| Crystal | Space group | System | Functional | Remark | Result | measured |
|---|---|---|---|---|---|---|
| hexagonal AgH | P6_3mc | - | PBEsol | - | calculated smallest direct gap 1.996 eV | - |
| AgNiP2O7 | Cc | - | PBE+U | - | volume 14 Å³/atom | - |
| VReS4 | - | 2D form | PBE | - | calculated smallest direct gap 1.325 eV | - |
| VCuNi | Imm2 | - | RPBE | - | density of states within about 0.2 eV of the Fermi level 0.729 states/eV per atom; mean Fermi velocity 3.309 10⁵ m/s | - |
| wurtzite CdS | - | biaxial ε∥ = +2.4%, (0001) plane | PBEsol | doubtful | static permittivity 10 | unstrained CdS (P63mc): static permittivity 9.1 |
| monoclinic MgSnGe2O4 | Cm | - | HSE06@PBE | - | calculated band gap 1.9 eV | - |
| tetragonal HfTaC2 | P4/mmm | - | PBEsol | - | density of states within about 0.2 eV of the Fermi level 0.269 states/eV per atom; mean Fermi velocity 7.994 10⁵ m/s; Drude plasma energy (mean over directions) 6.558 eV; Drude plasma energy (in the basal plane) 6.409 eV; Drude plasma energy (along c) 6.845 eV; resistivity times mean free path, ρλ (mean over directions) 9.729 10⁻¹⁶ Ω m² | - |
| rhombohedral In4AlP5 | R3m | - | GFN1-xTB (tight binding) | - | elastic constant C44 23.74 GPa | - |
| trigonal TiMoN2 | P-3m1 | biaxial ε∥ = +1.5%, (0001) plane | r²SCAN | - | mean Fermi velocity 3.371 10⁵ m/s; energy relative to the unstrained cell 8.033 meV/atom; mean in-plane stress, positive in tension 8.907 GPa | - |
| orthorhombic ScHf2V | Pmm2 | - | PET-OMat-S (machine-learned potential) | - | bulk modulus 78 GPa | - |
| Mn2SeTe | P-6m2 | - | PET-OMat-S (machine-learned potential) | - | volume 21 Å³/atom | - |
| tetragonal SiO2 | I4_1/amd | -2.4% [100] uniaxial strain | SevenNet-0+D3(BJ) (machine-learned potential) | - | volume 8 Å³/atom | unstrained SiO2 (P3221): volume 12.55 Å³/atom (diffraction) |